PbZnSe2 in Pmc21 | MACE-MPA-0 (machine-learned potential) (remark: doubtful: the cell is unstable against strain in DFT) | bulk modulus: 21 GPa
IrAlO4 in Pmmm, Pmmm order with 0% unlike pairs | DFT (r2SCAN) | magnetic moment: 0.07 μB per atom
LaIrSi in P213, at 0.5 GPa | revTPSS | density of states within about 0.4 eV of the Fermi level: 0.400 states/eV per atom
KNaAl2Ge2 in P4mm, at 4 GPa | DFT (r2SCAN) | volume: 21.4 Å³ per atom
ordered MnGe0.5Sn0.5 in P4/mmm, on the lattice of Mn2GeAl | hybrid DFT (HSE06) | density of states within about 0.2 eV of the Fermi level: 0.331 states/eV per atom | spin polarisation near the Fermi level: -42.86 % | largest spin moment on one atom: 2.866 μB
ordered LiSn0.5Ge0.5Se2 in I-42m | DD-PBE0 | calculated band gap: 1.83 eV
kiddcreekite (Cu6SnWS8) | hybrid DFT (HSE06) | calculated band gap: 1.66 eV
Ta2PdNiSi4 in Pm | DFT (r2SCAN) | volume: 14.6 Å³ per atom
K3Cl2Br in P-3m1 | PET-OMAD-S+D3(BJ) (machine-learned potential) | formation energy: -2.07 eV per atom
ordered SrMgSi0.5Ge0.5 in Pmc21 | DFT (r2SCAN) (remark: doubtful: two programs disagree under PBEsol) | lattice constant b: 8.492 Å
Ru4Pd4Ni in I4/mmm | AM05 | calculated band gap: 0.00 eV
In2PbC in P63/mmc, on the lattice of In2SnC | DFT (PBEsol) | calculated band gap: 0.00 eV
α-zinc pyrovanadate, at 3 GPa | DFT (r2SCAN) (remark: doubtful) | electron effective mass: 2.35 electron masses
Ba3Ga2O6 in I4/mmm, at 10 GPa | DFT (r2SCAN) | electron effective mass: 0.44 electron masses
Lu2Ge2O5 in P-3m1 | rev-vdW-DF2 | formation energy: -2.30 eV per atom
TaMoCo3Ni3 in Amm2 | hybrid DFT (HSE06) | formation energy: 0.18 eV per atom
IrNi in I41/amd | hybrid DFT (HSE06) | lowest optical phonon at the zone centre (negative if imaginary): 141.2 cm⁻¹
MnCu4S5 in I-4 | MACE-MPA-0 (machine-learned potential) (remark: without LO-TO splitting) | highest zone-center phonon: 359 cm⁻¹
Sn7S5Se2 in R-3m | PET-OMat-S (machine-learned potential) | bulk modulus: 53 GPa
Ba3RhC3N3 in P63/m, +1.6% uniaxial strain along [11-20] | mBEEF | hole mass (harmonic mean over directions): 1.563 m_e
MnFe4Pt3Pd4 in Pmmm | optB88-vdW (remark: not the ground state; doubtful: it includes the strain energy of another functional's geometry) | formation energy: -0.15 eV per atom
Pb3SnSSe3 in Cm | MACE-MPA-0 (machine-learned potential) | shear modulus (Hill average): 20.74 GPa | Young's modulus (Hill average): 53.78 GPa | Poisson's ratio (Hill average): 0.297 | longitudinal speed of sound in a polycrystal: 3.146 km/s | transverse speed of sound in a polycrystal: 1.691 km/s | elastic Debye temperature: 183.2 K
C3H9ISn in P21/m, at 4.5 GPa | r2SCAN+D3(BJ) (remark: doubtful: the cells may differ in a second way, such as a distortion that only some of them made, so their differences needn't come from the stated change) | lowest optical phonon at the zone centre (negative if imaginary): -164.7 cm⁻¹
open-framework elemental silicon (Si24) | Stillinger-Weber (force field) | volume: 22.1 Å³ per atom; vs observed: Si (Fd-3m): volume = 20.02 Å³/atom (298 K, diffraction)
MnAs (manganese monoarsenide) in Pnma, on the lattice of MnP | HSEsol | largest spin moment on one atom: 2.285 μB; vs observed: unstrained MnAs (NiAs type, P63/mmc): ordered moment = 3.4 μB (for Mn)
CaAuAg3 in I4mm, on the lattice of CaAuCd3 | DFT (PBEsol) | bulk modulus: 39 GPa
Bi2Te3 (dibismuth tritelluride) in P-3m1, +1% biaxial strain in the (0001) plane | HSE06+D3 | strain normal to the (0001) plane: -0.906 %
Sr2TaNbN2O4 in P4bm | DFT (r2SCAN) | hole mass (harmonic mean over directions): 0.528 m_e | energy relative to the I4 order: -0.054 meV/atom
Mg5In in Amm2 | BLYP | density of states within about 0.2 eV of the Fermi level: 0.446 states/eV per atom
ordered Sr2Zn0.5Cd0.5O3 in C2/m, at 6 GPa | DFT (r2SCAN) | calculated smallest direct gap: 1.321 eV
LaMnSiN in P4/nmm, -3.6% uniaxial strain along [001], other dimensions held | DFT (r2SCAN) | magnetic moment: 0.45 μB per atom
ordered MoPtSe3.5Te0.5 in P3m1 | hybrid DFT (HSE06) | calculated band gap: 0.00 eV